DFT results

PBE+U gives B1 C4 Eu4 (Pbam, No. 55) a largest spin moment on one atom of 6.790 μB.
GGA-PBEsol gives Ba1 Cl6 Pb1 (R-3m, No. 166) a density of 4.110 g/cm³, a mean distance to the nearest neighbour of 2.640 Å, a lattice constant a of 9.577 Å, a lattice constant c of 8.505 Å and a mean distance from the Cl site to its first shell of neighbours of 2.542 Å.
CHGNet 0.3.0 (machine-learned potential) predicts that In1 Sb1 (Pa-3, No. 205) has a lowest optical phonon at the zone centre (negative if imaginary) of 25.13 cm⁻¹.
PET-OMat-S (machine-learned potential) gives ordered PbTe0.5S0.5 (R-3m, No. 166) a formation energy of -0.46 eV/atom.
GGA-PBE gives Bi3 Ca2 Mg4 P1 (Cm, No. 8) a volume of 28.3 Å³/atom.
r²SCAN predicts that TaVF (Cm) has a density of states within about 0.2 eV of the Fermi level of 0.437 states/eV per atom and a mean Fermi velocity of 4.298 10⁵ m/s.
SevenNet-0 (machine-learned potential) gives Ti2V2Mn2FeCo (P4mm) (+2% uniaxial strain along [001]) an energy relative to the unstrained cell of 2.454 meV/atom and a uniaxial stress, positive in tension of 3.086 GPa.
GW (G0W0@PBE) gives Ge1 O8 Si2 Sn1 (Immm, No. 71) a calculated band gap of 4.73 eV.
r²SCAN predicts that PbHfO3 (P4mm) has a calculated band gap of 2.70 eV. Experiment gives PbHfO3 (perovskite, Pbam) a band gap of 3.4 eV (optical measurement).
GGA-PBE predicts that ordered Hf0.5Zr0.5N (C2, No. 5) has a calculated band gap of 0.00 eV.
PET-MAD-S 1.6+D3(BJ) (machine-learned potential) gives Se1 Zn1 (P4/nmm, No. 129) (+3% biaxial strain in the (001) plane) a volume of 22.3 Å³/atom. Measurements on unstrained Se1 Zn1 (F-43m) find a volume of 22.55 Å³/atom (diffraction).
rigid-ion Morse (force field) gives Ba1 O3 Ti1 (C222_1, No. 20) (+2.4% biaxial strain in the (001) plane) (remark: doubtful) an energy relative to the unstrained cell of 14.23 meV/atom and a mean in-plane stress, positive in tension of 6.824 GPa.